Computed values

crystal & space group & case & experimental value & theory & remark & computed bandgap [eV] \\
\hline
Mg2Si & Fm-3m & -1% uniaxial strain along [111] & unstrained Mg2Si (Fm-3m): band gap 0.77 eV (extrapolated to 0 K) & HSE06 & - & 0.51 \\
zinc-blende CdTe & F-43m & +2.25% shear strain between [110] and [001] & unstrained CdTe (F-43m): band gap 1.49 eV (300 K) & HSE06 & - & 1.46 \\
monoclinic Ga3P2As & #12 & - & - & r2SCAN+D4 & - & 0.80 \\
trigonal LaCoPoO6 & #149 & - & - & PBEsol+U & - & 1.40 \\
monoclinic BeNa2I3Br & #8 & - & - & HSE06 & - & 4.81 \\
rhombohedral ordered MgS0.5Te0.5 & #166 & - & - & r2SCAN & - & 0.89 \\
ZrGaAl2 & I4/mmm & at 10 GPa & - & LDA & - & 0.00 \\
orthorhombic PbCl2 & - & at 2 GPa & PbCl2 (orthorhombic, Pnma) at ambient pressure: band gap 4.86 eV (5 K, from n=1 and n=2 excitons, assumed hydrogenic, exciton series) & HSE06 & - & 4.82 \\
rhombohedral InGa6P7 & #160 & +2% biaxial strain in the (0001) plane & - & PBEsol & - & 0.91 \\
cubic Ca6SnS8 & #225 & - & - & SCAN & - & 1.51 \\
tetragonal HfRhPdZn & #119 & - & - & LDA & - & 0.00 \\
cubic MgYZnGa & #216 & - & - & WC & - & 0.00 \\
rhombohedral ordered GaTe0.5S0.5 & #160 & at 4 GPa & - & HSE06+D3(BJ) & - & 1.17 \\
orthorhombic VPd2 & #63 & - & - & HSE06 & - & 0.00 \\
TiAl3-type TaPd3 & - & +3% biaxial strain in the (001) plane & - & HSE06 & - & 0.00 \\
InGaP2 & P-4m2 & 4 + 4 superlattice & InGaP2 (phase not stated): band gap 1.83 eV (p-type layer in tandem cell) & r2SCAN & - & 1.41 \\
tetragonal ordered Hf0.5Ti0.5SiS4 & #119 & -0.75% uniaxial strain along [100] & - & PBE0 & - & 2.55 \\
monoclinic Ru2Co2Ni & #10 & -3% biaxial strain in the (001) plane & - & HSE06 & - & 0.00 \\
monoclinic Cs2Zn2SnTe4 & #12 & - & - & HSE06 & - & 1.01 \\
Nb2Mo4RhPt & Pmmm & - & - & HSE06 & - & 0.00 \\
rhombohedral ordered Sn0.9Si0.1 & #160 & - & - & M06-SX & - & 0.00 \\
corundum-type V2O3 & #167 & -1.2% biaxial strain in the (10-10) plane & unstrained V2O3 (monoclinic, C2/c): optical gap 0.66 eV (low-temperature insulating phase) & HSEsol & doubtful & 0.77 \\
hexagonal WRu2 & #194 & - & - & rSCAN & - & 0.00 \\
trigonal RaCd2Sb2 & #164 & - & - & WC & - & 0.00 \\